Calculated properties

formula	symmetry	case	expt.	theory	remark	result
IrPdNi4Ge4Si2	I4mm, No. 107	+2.4% isotropic strain within the (100) plane	-	DFT (PBEsol)	-	volume 14.0 Å3/atom
cubic zinc peroxide	-	-	-	BLYP	-	spectral reflectance at 589 nm 13.06 %; refractive index at 589 nm 2.132; k at 589 nm 0.000; refractive index at 193 nm 2.133; k at 193 nm 0.570
Li2PbCrO4	I-42m, No. 121	-	-	OFR2	-	volume 11.9 Å3/atom
Cu2Cd2SSe3	Cmmm	-	-	DFT (r2SCAN)	-	volume 19.7 Å3/atom
Co4PtCu4	I4/mmm, No. 139	-	-	DFT (PBEsol)	-	volume 11.4 Å3/atom
TiVO4	I4_1md, No. 109	-	-	MGGAC	-	magnetization M 0.17 μB/atom
ZnS2C2Se6F6	R-3, No. 148	under 8 GPa pressure	-	r2SCAN-L	-	electronic DOS in a window of about ±0.4 eV centered on the Fermi energy 0.119 states/eV per atom
RbIrSbO6	P312	-	-	MACE-MPA-0 (machine-learned potential)	without LO-TO splitting	top zone-centre optical mode 617 cm-1
Ni4TiSi3	Cmm2	-	-	DFT (r2SCAN)	-	electronic DOS in a window of about ±0.2 eV centered on the Fermi energy 0.361 states/eV per atom; isotropic shear modulus μ (Hill approximation) 60.00 GPa; Hill Young's modulus EH 162.3 GPa; Voigt-Reuss-Hill Poisson ratio ν_VRH 0.352; longitudinal acoustic velocity (polycrystalline average) 6.356 km/s; shear sound speed (polycrystalline) 3.034 km/s
hafnium disulfide	P-3m1, No. 164	in the HfSe2 lattice	-	DFT (r2SCAN)	-	CBM effective mass 0.77 m_0
A15 Mo3Pt	-	(001) plane strained biaxially by +2%, remaining dimensions unchanged	-	MACE-MPA-0 (machine-learned potential)	-	strain energy per atom 22.99 meV/atom; avg. in-plane stress (+ = tension) 10.76 GPa
Bi2CN2O2	P-3m1, No. 164	-	-	SCAN	-	hole effective mass mh* harmonically averaged over directions 0.994 m_0; median photon energy of the optical transitions 5.591 eV
BaCrS2	P4/nmm, No. 129	↑↑↓↓ spin order	-	DFT (r2SCAN)	-	largest atomic spin magnetic moment 3.222 μ_B; E − E(FM start) 72.32 meV per Cr atom
InAlS3	R3c, No. 161	+2% isotropic strain within the (0001) plane	-	DFT (PBEsol)	-	volume 19.7 Å3/atom
RuTeCl	P-1, No. 2	-	-	rev-vdW-DF2	-	volume 22.0 Å3/atom
strontium metatantalate	C2/m, No. 12	+0.5% isotropic strain within the (100) plane	-	DFT (r2SCAN)	doubtful	hole effective mass mh* harmonically averaged over directions 1.284 m_0
ordered Al2Sn0.5Si0.5Se	I-4, No. 82	-	-	DFT (PBEsol)	doubtful	CBM effective mass 0.34 m_0
Y2CoIr2Pd	C2/m	-	-	hybrid DFT (HSE06)	not the ground state	volume 17.7 Å3/atom
silica	P2_12_12_1, No. 19	+1% isotropic strain within the (010) plane	unstrained SiO2 (P3221): volume 12.56 Å³/atom (diffraction)	DFT (r2SCAN)	-	volume 14.7 Å3/atom
Rb2LiInH6	Fm-3m, No. 225	-	-	DFT (PBEsol)	-	lowest zone-centre optic mode frequency (negative when imaginary) 100.4 cm-1
FePd5Sb	P4/mmm	-2.25% uniaxial strain along [110]	-	DFT (PBEsol)	-	magnetization M 0.00 μB/atom
Fe4CoZn5	P4/mmm, No. 123	-	-	SevenNet-l3i5 (machine-learned potential)	-	C44 75.36 GPa; Voigt-Reuss-Hill Poisson ratio ν_VRH 0.354; longitudinal acoustic velocity (polycrystalline average) 5.299 km/s; shear sound speed (polycrystalline) 2.521 km/s; Debye temperature ΘD from the average sound velocity 362.4 K
Co3AgAl4	P4/mmm	at 3 GPa	-	hybrid DFT (HSE06)	-	volume 12.2 Å3/atom
β-zirconium monosilicide	Cmcm, No. 63	uniaxial strain ε = -3% along [001]	-	DFT (LDA)	-	electronic DOS in a window of about ±0.2 eV centered on the Fermi energy 0.269 states/eV per atom; average Fermi velocity 4.981 10⁵ m/s